DFT results

compound	space group	case	measured	theory	remark	result
BeHg5Te6	Cm	(010) surface plane, thickness t = 13.5 Å	-	SCAN	-	ionization potential 5.03 eV
PdNi7	R-3m	-	-	PET-OMat-S (machine-learned potential)	-	cell volume per atom 11.5 Å3/atom
InSnBr3	R-3	(0001) surface plane, thickness t = 14.2 Å	-	HSE	-	ionization potential 5.44 eV
Ti4Mo	P21/m	-	-	GGA-PBEsol	-	ΔE_f 0.00 eV/atom
ScHfIrPd	F-43m	-	-	PET-OMat-S (machine-learned potential)	-	bulk modulus B 157 GPa
PdTeO3	C2/m	-	-	r2SCAN+rVV10	-	Voigt–Reuss–Hill shear modulus 40.32 GPa; Hill Young's modulus E_H 98.30 GPa; highest phonon frequency at q = 0 for the cell used in the calculation 748.7 cm⁻¹; Voigt-Reuss-Hill Poisson ratio ν_VRH 0.219
Sn3AsTe2	I4/mmm	(110) surface plane, thickness t = 6.1 Å	-	r²SCAN	-	E_surf 0.16 J m-2
cubic perovskite BaSnO3	-	Se_Sn defect, 1 out of 8	undoped BaSnO3 (cubic perovskite, Pm-3m): band gap = 2.95 eV (single crystal, optical transmission)	HSE	-	computed largest gap near E_F 3.025 eV; computed E_gap (HOMO-LUMO) 3.025 eV
AgCu2	I4/mmm	(110) surface plane, thickness t = 7.7 Å	-	GGA-PBEsol	-	average DOS within approximately ±0.2 eV of the Fermi level 0.336 states/eV per atom
alpha-PbO2-type SnO2	Pbcn	Ca substituting for Sn, 1 in 8	-	r²SCAN	-	substitutional energy 1.97 eV
PtCuAl	F-43m	(110) surface plane, thickness t = 6.1 Å	-	optB88-vdW	doubtful: it includes the strain energy of another functional's geometry	E_surf 1.31 J m-2
AgAlSnSe4	Imma	Si_Al defect, 1 out of 4	-	N12	-	substitutional energy 1.50 eV
Nb3AsP2	Fdd2	(100) surface, 5.9 Å film	-	r²SCAN	doubtful: it includes the strain energy of another functional's geometry	E_surf 2.10 J m-2
HfTa4Nb2C7	C2/m	Ta_Nb[0] defect, 28-atom supercell	-	HSE12s	-	average DOS within approximately ±0.4 eV of the Fermi level 0.254 states/eV per atom
Pd5Zn2Si	Pbam	-	-	PET-OMAD-S (machine-learned potential)	-	lowest Γ-point phonon frequency excluding acoustic modes (imaginary reported as negative) 57.55 cm⁻¹
Fe4RuSi7	I4/mmm	middle pair	-	SCAN	doubtful: it includes the strain energy of another functional's geometry	E_int of the pair (< 0 for attraction) 1.308 eV
Ga4Al3As4Sb3	P1	C substituting for As (site 3 of 4), 1 in 8	-	PET-MAD-S 1.6+D3(BJ) (machine-learned potential)	-	substitutional energy 2.47 eV
Ti2TaMoCo8	Pmm2	Sc_Ti defect (next to 12 Co, 2 Ta and 2 Ti), 1 out of 4	-	GGA-PBEsol	doubtful	total spin moment m_s of the cell 5.647 Bohr magnetons
Zr2TiMoC4	R3m	Mo_Ti[0] defect, pure-element reservoirs, 32-atom supercell	-	GGA-PBEsol	-	formation energy 1.62 eV
TiMn2Pt3	Cmmm	(010) surface plane, thickness t = 17.7 Å	-	GGA-PBEsol	not the ground state	mean NN distance 2.651 angstrom; slab thickness d between the centres of the outermost atoms 16.16 angstrom; shortest interatomic distance 2.611 angstrom
HfZrSn2Se8	P-3m1	As_Se defect (site 2 of 4), 1 out of 24	-	PET-OMat-S+D3(BJ) (machine-learned potential)	-	substitutional energy 1.48 eV
C54 TiSi2	Fddd	Ag_Ti defect, 1 out of 12	-	r²SCAN	-	substitutional energy 3.80 eV
Y4Sc3InN8	R3m	V_Y[0] defect (site 4 of 4), 48-atom supercell	-	r²SCAN	-	average outward relaxation of the first-neighbor shell around the defect 0.177 angstrom; maximum change in position of a host atom 0.182 angstrom
Y2Cu2O5	C2/m	(010) surface plane, thickness t = 3.9 Å	-	HSE	-	computed band gap 0.53 eV